1. lead hexaferrite (PbFe12O19): LDA net magnetization 0.0 μB per atom [experiment: saturation moment per atom = 0.613 μB (M-type hexagonal ferrite, per formula unit, at 0 K)]
2. orthorhombic CrB (Cmcm): r²SCANh (remark: in its own antiferromagnetic order) net magnetization 0.0 μB per atom
3. orthorhombic CePt (Cmcm): r²SCANh net magnetization 0.6 μB per atom
4. rhombohedral CrBr3: BEEF-vdW net magnetization 0.8 μB per atom [experiment: saturation moment per atom = 0.769 μB (rhombohedral layered, single crystal, 2 K, SQUID magnetometry)]
5. B19 TiPt (Pmma): PBE+D3 net magnetization 0.0 μB per atom
6. Co3O4 (Fd-3m): revPBE (remark: in its own antiferromagnetic order) net magnetization 0.0 μB per atom
7. hexagonal Lu (P63/mmc): revPBE+D3 net magnetization 0.0 μB per atom
8. Nowotny chimney-ladder Mn15Si26: vdW-DF-cx net magnetization 0.0 μB per atom
9. monoclinic KYbSiS4 (P21): MS2 net magnetization 0.1 μB per atom
10. fluorite-type TiH2: OFR2 net magnetization 0.0 μB per atom
11. Cs2CuCl4 (Pnma): SCAN (remark: in its own antiferromagnetic order) net magnetization 0.0 μB per atom [experiment: Cs2CuCl4 (tetragonal layered, I4/mmm): saturation moment per atom = 0.1557 μB (in the basal plane, 2 K, SQUID magnetization)]
12. GdRh (Pm-3m): r²SCAN0 net magnetization 3.4 μB per atom [experiment: GdRh (phase not stated): saturation moment per atom = 3.3 μB (4.2 K)]
13. tetragonal VMoO5 (P4/n): vdW-DF2 (remark: in its own antiferromagnetic order) net magnetization 0.0 μB per atom
14. D019 Mn3Ge: r²SCAN net magnetization 0.7 μB per atom [experiment: Mn3Ge (D0_22, I4/mmm): saturation moment per atom = 0.23 μB (298 K, composition Mn3.4Ge)]
15. Sc5Sn3 (P63/mcm): BLYP net magnetization 0.0 μB per atom
16. monoclinic KYbW2O8: revPBE net magnetization 0.1 μB per atom
17. Co2MnSn (Fm-3m): OFR2 net magnetization 1.3 μB per atom [experiment: net moment = 1.26 μB/atom (at 5 K, by SQUID magnetometry, on a polycrystal)]
18. LaVI5O16 (P21/c): BEEF-vdW net magnetization 0.0 μB per atom
19. CsGdHgSe3 (Cmcm): B3LYP (remark: in its own antiferromagnetic order) net magnetization 0.0 μB per atom
20. cubic Eu (Im-3m): GGA-PBE (remark: in its own antiferromagnetic order) net magnetization 0.0 μB per atom
21. trigonal SrMn2As2 (P-3m1): BLYP (remark: in its own antiferromagnetic order) net magnetization 0.0 μB per atom
22. B2 YRh (Pm-3m): RPBE net magnetization 0.0 μB per atom
23. MgNi3C (Pm-3m): HSE net magnetization 0.2 μB per atom
24. Heusler Ru2MnGe: LAK (remark: in its own antiferromagnetic order) net magnetization 0.0 μB per atom
25. β′-Ni2TiAl: r²SCAN+D4 net magnetization 0.0 μB per atom
26. C15 LuRh2 (Fd-3m): PBE0 net magnetization 0.0 μB per atom
27. orthorhombic Cs2AgF4 (Cmce): B3LYP net magnetization 0.1 μB per atom [experiment: saturation moment per atom = 0.1143 μB (K2NiF4-type layered perovskite, powder, 5 K, field-magnetization scan)]
28. Na2Ti2As2O (I4/mmm): RPBE (remark: in its own antiferromagnetic order) net magnetization 0.0 μB per atom
29. monoclinic WCl4 (C2/m): HSEsol net magnetization 0.0 μB per atom
30. α-Co2SiO4: r²SCAN+rVV10 (remark: in its own antiferromagnetic order) net magnetization 0.0 μB per atom
31. orthorhombic CeSi (Pnma): PBE+D3 net magnetization 0.3 μB per atom [experiment: saturation moment per atom = 0.875 μB (orthorhombic FeB-type, single crystal)]
32. CsCl-type TiFe: MS2 net magnetization 0.0 μB per atom